When Ta2Mo(100) surface (C2/m, monoclinic) (16.0 Å film) is calculated with PBEsol, the N(E) within ~0.2 eV of EF is 1.027 states/eV per atom.
We ran optB88-vdW on the (110) surface of Sr2Ca2Mg (I4/mmm) (14.7 Å film) and found that its computed band gap is 0.00 eV.
We ran r2SCAN on neutral antisite Zr on the Co sublattice (Zr_Co) (site 4 of 4) in Zr3NbCo8 (Cm, monoclinic) (36-atom cell) (remark: doubtful: the result may have an error that comes from the set-up or the analysis) and found that its avg. 1NN radial relaxation around the defect (+ outward, − inward) is 0.070 angstrom.
We ran HSE06 on CoPt2Cu(110) surface (P4/mmm, tetragonal) (3.8 Å film) (remark: doubtful: the cells may be in different spin or electronic states, so their differences needn't come from the stated change) and found that its net magnetic moment μ is 0.73 μB/atom.
When Ta4Cr3 (P6/mmm, hexagonal) is calculated with HSE06, the N(E) within ~0.4 eV of EF is 0.549 states/eV per atom.
When Al4CO4 (Cmc21) is calculated with PBEsol, the ΔHf is -2.33 eV atom⁻¹. Experimentally, it has a formation enthalpy of -2303 kJ/mol (powder, 298.15 K, vapour pressure measurements).
When the (010) surface of Y2SSe2 (Immm) (11.2 Å film) is calculated with PBEsol, the VBM depth below vacuum is 5.46 eV.
When neutral antisite As on the Sb sublattice (As_Sb) (site 1 of 2) in Al6P3AsSb2 (Pm, monoclinic) (24-atom cell, from the pure elements) is calculated with TM, the ΔEf is -0.77 eV.
When Fe substituting for Rh in V7Rh (Im-3m) (1 in 4) is calculated with HSE06, the energy of substitution is 2.13 eV.
We ran LDA on Sc2InS(11-20) surface (R-3m, rhombohedral) (5.3 Å film) and found that its N(E) within ~0.2 eV of EF is 0.892 states/eV per atom.
When Sn substituting for Sc in delafossite ScCuO2 (R-3m) (1 in 13) is calculated with r2SCAN+rVV10, the M_tot per cell is 1 Bohr magnetons and the largest single-site spin moment (m_max) is 0.208 Bohr magnetons.
When Sc2Pt5Zn (Pbam, orthorhombic) is calculated with PBEsol, the ΔHf is -1.07 eV atom⁻¹.
When the (10-10) surface of V3Mo2Cr4 (P-3m1) (14.4 Å film) is calculated with r2SCAN, the mean distance to the closest neighbouring atom is 2.457 angstrom, the slab thickness d between the centres of the outermost atoms is 13.04 angstrom and the smallest interatomic separation is 2.332 angstrom.
When a neutral Hf vacancy (V_Hf) in HfTi3C2 (P63/mmc, hexagonal) (48-atom cell) is calculated with PBEsol, the N(E) within ~0.4 eV of EF is 0.648 states/eV per atom.
We ran PET-OMat-S (machine-learned potential) on the (11-20) surface of MnFe2Ni (P-6m2) (3.7 Å film) and found that its surface energy per unit area is 2.52 J/m².
We ran r2SCAN+D3(BJ) on a Pt dopant on an Ag site (Pt_Ag) in AgNCO (P21/m, monoclinic) (1 in 8) and found that its M_tot per cell is 1 Bohr magnetons and its largest single-site spin moment (m_max) is 0.331 Bohr magnetons.
When KLi2LuSb2 (P-3m1, trigonal) is calculated with HSE06, the atomic volume is 26.8 Å³/atom.
We ran PBEsol on a (10-10) film of Ti4Nb3Pt2 (about 8 Å thick (on the ordered crystal's own axes), with Pd for the outermost Pt) and found that its N(E) within ~0.2 eV of EF is 0.991 states/eV per atom.
When a neutral Si vacancy (V_Si) in ThSi2 (P6/mmm, hexagonal) (24-atom cell, Si-rich) is calculated with TM (remark: doubtful: it includes the strain energy of another functional's geometry), the ΔEf is 0.83 eV.
We ran HSE06 on Zr2Co2Sn(100) surface (P4/mbm, tetragonal) (3.5 Å film) (remark: doubtful: it includes the strain energy of another functional's geometry) and found that its surface energy per unit area is 1.92 J/m².
We ran PBEsol on a neutral P vacancy (V_P) (site 6 of 7) in Ta3Nb2Mo2P7 (P3m1, trigonal) (42-atom cell, from the pure elements) and found that its ΔEf is 4.43 eV.
We ran LDA on neutral antisite As on the Al sublattice (As_Al) in AlB2As3 (P3m1, trigonal) (54-atom cell, from the pure elements) (remark: doubtful: it includes the strain energy of another functional's geometry) and found that its ΔEf is 1.77 eV.
We ran PBEsol on MgPd7Sb2As2 (C2/m, monoclinic) and found that its N(E) within ~0.4 eV of EF is 0.447 states/eV per atom.
We ran r2SCAN on TiVRuSi2 (Pmc21, orthorhombic) (remark: doubtful: the cell and its end members may not have kept one structure) and found that its mixing energy relative to Ti2RuSi2 and V2RuSi2 in the P4/mbm structure is 11.14 meV per atom.
When RhNi3 (P63/mmc, hexagonal) is calculated with r2SCAN, the net magnetic moment μ is 0.84 μB/atom.
We ran HSE06 on Ta2Co3Si(10-10) surface (P63/mmc, hexagonal) (8.3 Å film) and found that its computed band gap is 0.00 eV.
When the (100) surface of SrRuP (P4/nmm) (4.0 Å film) is calculated with SevenNet-0 (machine-learned potential), the surface energy per unit area is 0.90 J/m².
We ran r2SCAN+SOC on Sc3Pd2Al3Si(10-10) surface (P-62m, hexagonal) (18.4 Å film) and found that its surface energy per unit area is 1.61 J/m².
We ran rMS-RPBEl on Ti2FeIr (Fm-3m, cubic) and found that its N(E) within ~0.2 eV of EF is 0.544 states/eV per atom, its average electron speed at the Fermi level is 3.883 10⁵ m/s, its electron spin polarization in an energy window around EF is 50.10 % and its largest single-site spin moment (m_max) is 1.490 Bohr magnetons.
We ran rMS-RPBEl on Ti2Pt2InBi(110) surface (I-42d, tetragonal) (6.6 Å film) (remark: doubtful: it includes the strain energy of another functional's geometry) and found that its surface energy per unit area is 1.50 J/m².
We ran LDA on Cd3SnPb2As3Sb3 (Cm, monoclinic) and found that its atomic volume is 31.2 Å³/atom.
We ran PBEsol on Y2PdSe(11-20) surface (R-3m, rhombohedral) (3.9 Å film) and found that its work function φ is 3.49 eV.